DFT results

LDA gives the (11-20) surface of rhombohedral Y2PtTe (R3m) (12.4 Å thick) a work function of 3.7 eV. v2-sregTM gives the (001) surface of orthorhombic ZrIr2Si (Cmcm) (6.9 Å thick) a work function of 4.6 eV. PBEsol predicts that the (100) surface of SrNiGe2 (Cmmm) (10.3 Å film) has a work function of 3.7 eV. PBEsol gives vanadium at the Hf position in a sheet of HfTaS2Se2 (1/6 substitution) (remark: doubtful) a work function of 5.0 eV. HSE06 gives a slab cut parallel to the (11-20) plane of SrCuAs (approximately 8 Å thick, indexed in the ordered unit cell, with Bi on the outermost As sites) (remark: doubtful: this k-mesh is coarse for a metal) a work function of 3.2 eV. HSE06 predicts that the (11-20) surface of hexagonal ZrAgAl (P63/mmc) (6.8 Å thick) has a work function of 4.4 eV. rMS-RPBEl predicts that the (101) surface of tetragonal Sc3PdNi2 (P4/mmm) (12.0 Å thick) has a work function of 3.3 eV. optB88-vdW gives the (11-20) surface of rhombohedral Pd2Te3 (R-3m) (8.1 Å thick) a work function of 4.8 eV. LDA gives the (100) surface of tetragonal HfTiZnGa (I-4m2) (8.2 Å thick) a work function of 4.2 eV. PBEsol gives the (11-20) surface of trigonal Ag4CuIn3 (P3m1) (7.7 Å thick) a work function of 4.2 eV. HSE06 gives the (11-20) surface of hexagonal Mo3Ru2Ni (P-6m2) (4.1 Å thick) a work function of 4.0 eV. r2SCAN+rVV10 gives the (110) surface of fluorite-type FeSi2 (9.4 Å thick) a work function of 4.9 eV. Experiment gives FeSi2 (Cmce) a work function of 4.7 eV (film, ultraviolet photoelectron spectroscopy). HSE06 predicts that the (11-20) surface of trigonal ZrNbCGe (P-3m1) (8.1 Å thick) has a work function of 3.5 eV. r2SCAN predicts that the (110) surface of monoclinic SrRh2As2 (P21/c) (7.8 Å thick) has a work function of 4.2 eV. r2SCAN gives the (110) surface of tetragonal MgTaIr2 (P4/mmm) (4.2 Å thick) a work function of 4.4 eV. BEEF-vdW gives the (100) surface of orthorhombic SnPtO4 (Cmmm) (9.8 Å thick) a work function of 7.6 eV.